{"formula": "YbFe2Si2", "sg": "I4/mmm", "xc": "r²SCAN", "volume [Å³ per atom]": 15.3}
{"formula": "BaBiBSe₄", "sg": "C2/m, No. 12", "xc": "r²SCAN+rVV10", "volume [Å³ per atom]": 28.0}
{"formula": "Sc0.733Ti0.267N", "sg": "Fm-3m", "case": "random alloy", "xc": "r²SCAN", "remark": "Its Ti was calculated without spin, though such an ion may have a moment. In our three tests the state with spin was the lower, so these values may be a wrong state's", "volume [Å³ per atom]": 10.8}
{"formula": "SrBi₂Ta₂O₉", "sg": "I4/mmm, No. 139", "experimental value": "volume 13.85 Å³/atom (diffraction)", "xc": "r²SCAN", "volume [Å³ per atom]": 13.4}
{"formula": "GeV₂O₆", "sg": "P1̄, No. 2", "xc": "r²SCAN", "volume [Å³ per atom]": 10.3}
{"formula": "Ba₂ZnS₃", "sg": "Pnma, No. 62", "experimental value": "volume 26.74 Å³/atom (diffraction)", "xc": "r²SCAN+rVV10", "volume [Å³ per atom]": 26.4}
{"formula": "Cu₂Zn₀.₃₇₅Mg₀.₆₂₅SiS₄", "sg": "Pmn2₁, No. 31", "case": "statistically disordered mixed crystal", "xc": "r²SCAN", "volume [Å³ per atom]": 18.4}
{"formula": "Cu₂ZnSn₀.₃₇₅Ge₀.₆₂₅S₄", "sg": "I4̄, No. 82", "case": "statistically disordered mixed crystal", "xc": "r²SCAN", "volume [Å³ per atom]": 19.0}
{"formula": "aragonite-type SrCO₃", "experimental value": "volume 12.95 Å³/atom (diffraction)", "xc": "r²SCAN", "volume [Å³ per atom]": 12.9}
{"formula": "Sr₄Ti₄O₁₁", "sg": "Amm2, No. 38", "xc": "r²SCAN", "volume [Å³ per atom]": 12.7}
{"formula": "CaIBr", "sg": "P21/m", "xc": "r²SCAN+rVV10", "volume [Å³ per atom]": 37.1}
{"formula": "Ni2.25Pd0.75B", "sg": "Pnma", "case": "random alloy", "xc": "r²SCAN", "volume [Å³ per atom]": 10.1}